Ba2Sr2Zn in I4/mmm, No. 139, +2.25% [100] uniaxial strain, lateral dimensions fixed by r2SCAN -> mean distance to the closest neighbouring atom 3.804 Å, shortest Zn–neighbor distance in the first coordination shell 3.549 Å, first-shell Zn bond distance (max.) 3.549 Å
KAs4N3O6 in P6/mmm, No. 191 by r2SCAN+D3(BJ) -> median optical transition energy 7.707 eV
Sn2As2Se5 in P-3m1, +4.5% shear strain between [1-100] and [0001] by HSE06+D3 -> calculated bandgap energy 0.34 eV
NbW2Pt2Al4 in C222, No. 21, external pressure of 2 GPa by MS2 (remark: doubtful: the average over energy may be far from the value at the Fermi level itself, and can even change the other way) -> density of electronic states g(E) within roughly 0.2 eV on either side of the Fermi level 0.680 states/eV per atom
C14H30Cl2N4O8 in P1, No. 1, external pressure of 3 GPa by PET-MAD-S 1.6+D3(BJ) (machine-learned potential) -> min. optical phonon freq. at Γ (imag. as negative) 34.25 cm^-1
YMn3Al9 in C2/m, No. 12 by PBEsol -> calculated bandgap energy 0.00 eV
C17H22B10 in P-1, No. 2, external pressure of 6 GPa by r2SCAN+D3(BJ) (remark: doubtful) -> electron effective mass m* 2.47 m0
GaAs5 in Cc, No. 9 by LDA+SOC -> calculated direct band gap 0.532 eV
TiNb11 in Immm, at 8 GPa by PBEsol -> calculated bandgap energy 0.00 eV
indium monobismuthide in P4/nmm, No. 129, biaxial ε_∥ = +3%, (100) plane by PBEsol+D3(BJ) (remark: doubtful) -> average Fermi velocity 6.648 10⁵ m/s
Na2GeI4 in I4/mmm, No. 139 by r2SCAN -> E_f -0.96 eV/atom
lanthanum orthoarsenate in I41/amd, No. 141, biaxial ε_∥ = -3%, (001) plane by MACE-MPA-0+D3(BJ) (machine-learned potential) -> volume 14.6 Å^3/atom
4H-germanium in P63/mmc, No. 194, +3% [0001] uniaxial strain, lateral dimensions fixed by r2SCAN -> strain-induced change in total energy 9.477 meV/atom, axial stress under uniaxial loading (tensile positive) 4.653 GPa
wolframite indium orthoniobate, under uniaxial strain of +0.8% in the [100] direction by MACE-MPA-0 (machine-learned potential) -> volume 12.7 Å^3/atom [expt.: unstrained InNbO4 (P2/c): volume = 11.96 Å³/atom (diffraction)]
fcc argon by HSE06+D3 -> electron effective mass m* 0.61 m0 [expt.: electron mass = 0.45 m_e (solid, from Wannier series of methyl iodide impurity, impurity absorption spectra)]
MnNi6In in P4/mmm by SevenNet-l3i5 (machine-learned potential) -> incompressibility 154 GPa